Simulation summary

AsP3 in Cm by PET-OMat-S (machine-learned potential) (remark: doubtful: it includes the strain energy of another functional's geometry) => heat of formation 0.04 eV per atom
zinc-blende AlP in F-43m, -3% biaxial strain in the (110) plane by DFT-PBE => calculated bandgap 1.13 eV; vs lab value: unstrained AlP (zincblende, F-43m): band gap 2.45 eV (298 K, indirect)
ScInAlN3 in P3m1 by DFT (LDA) => V/N 10.4 Å³/atom
1T-SSeSn by rev-vdW-DF2 => V/N 24.6 Å³/atom
C2N3Nb2W3 in Pm, No. 6 by DFT (LDA) => V/N 10.2 Å³/atom
MgZn2S3 in P3m1 by HSE06@PBE => calculated minimum direct band gap 3.526 eV
zirconium niobium silicide (ZrNbSi2) in Pm, No. 6 by MACE-MPA-0 (machine-learned potential) => V/N 16.5 Å³/atom
As2B5P3 in R3m, No. 160 by DFT (LDA) => V/N 12.1 Å³/atom
GaAl2N3 in Immm, +1% biaxial strain in the (001) plane by DFT-r2SCAN => calculated minimum direct band gap 3.307 eV; vs lab value: GaAl2N3 (alloy, P63mc): band gap 4.87 eV (film, optical transmittance and reflectance)
lead tin chloride (PbSnCl6) in R3, No. 146 by DFT-HSE06 => calculated bandgap 3.70 eV
BiGeSbSe4 in R3m, No. 160 by SCAN (remark: doubtful: it includes the strain energy of another functional's geometry) => heat of formation -0.22 eV per atom
indium gallium aluminum phosphide (In3Ga4AlP8) in Pm, No. 6 by PBE+D3 (remark: doubtful: it includes the strain energy of another functional's geometry) => heat of formation -0.40 eV per atom
intermetallic RuNiAl2 in Cmmm, No. 65, 67% unlike-species pairs, P4/mmm ordering by vdW-DF-cx => D(E) averaged from about 0.4 eV below to about 0.4 eV above EF 0.263 states/eV per atom, configurational energy (Cmmm ordering taken as zero) -10.26 meV/atom
GaAlPSb in Pmm2, +1% biaxial strain in the (010) plane by DFT-r2SCAN (remark: without LO-TO splitting) => highest optical phonon frequency at Γ 392 cm⁻¹
ordered RuGe0.75Si0.25 in R3, No. 146 by PBE0 (remark: doubtful: the step to a band edge, which was taken from another method's bands, may not hold here) => calculated minimum direct band gap 1.377 eV
MnCuAlSn in P4mm by DFT-PBE => net magnetic moment μ 0.00 μ_B/atom
WC-type NbN in P-6m2, -3.6% biaxial strain in the (10-10) plane, other dimensions held by PET-OMat-S (machine-learned potential) => lowest optical phonon frequency at Γ (imaginary shown as negative) 587.2 cm⁻¹
GeO6Ti2Zn in R3, No. 146 by DFT-PBE => effective mass of electrons 1.82 m_0
Cs2RbI3 in I4/mmm by r2SCAN+D3(BJ) => effective mass of electrons 0.35 m_0
ordered Sn1.5Si0.5Pb3 in R3m, No. 160 by rSCAN => D(E) averaged from about 0.2 eV below to about 0.2 eV above EF 0.219 states/eV per atom
manganese chromium oxide (MnCr2O4) in F-43m, No. 216, +2% equibiaxial strain in (001) by PBEsol+U => maximum site-projected spin moment 4.567 μ_B
sodium manganese arsenide (NaMnAs) in P4/nmm, No. 129 by DFT-PBEsol => calculated minimum direct band gap 0.362 eV
sodium indium oxide (NaInO2) in C2/m, No. 12, at the lattice parameters of NaFeO2 by DFT-PBE => effective mass of electrons 0.31 m_0
W3Co2Ni in P-3m1 by DFT-PBE => D(E) averaged from about 0.2 eV below to about 0.2 eV above EF 0.948 states/eV per atom
BGaNP in P3m1, No. 156 by DFT-PBE (remark: without LO-TO splitting) => highest optical phonon frequency at Γ 857 cm⁻¹
Ti3Al3C5 in P63/mmc, +2% biaxial strain in the (0001) plane by rSCAN => D(E) averaged from about 0.4 eV below to about 0.4 eV above EF 0.134 states/eV per atom
silver lithium antimonide (AgLi2Sb) in Fm-3m, No. 225 by DFT-r2SCAN => heat of formation -0.43 eV per atom
1T-TiTe2 in P-3m1 by DFT-PBEsol => D(E) averaged from about 0.2 eV below to about 0.2 eV above EF 0.457 states/eV per atom, mean Fermi speed 4.581 10⁵ m/s
intermetallic AuCuSn2 in P-3m1, No. 164 by PET-MAD-S 1.6 (machine-learned potential) => heat of formation -0.07 eV per atom
wurtzite AlAs in P63mc, on the lattice of GaAs by DFT-PBEsol (remark: doubtful) => ν (Hill average) 0.285; vs lab value: unstrained AlAs (zincblende, F-43m): Poisson's ratio 0.26
Al3Ga3N2P4 in Cm, No. 8, +1.6% equibiaxial strain in (010) by DFT (LDA) => average in-plane stress (σxx + σyy)/2 (tensile > 0) 3.539 GPa
lanthanum iron gallium oxide (La2FeGaO6) in R-3, No. 148 by DFT-PBE => V/N 12.3 Å³/atom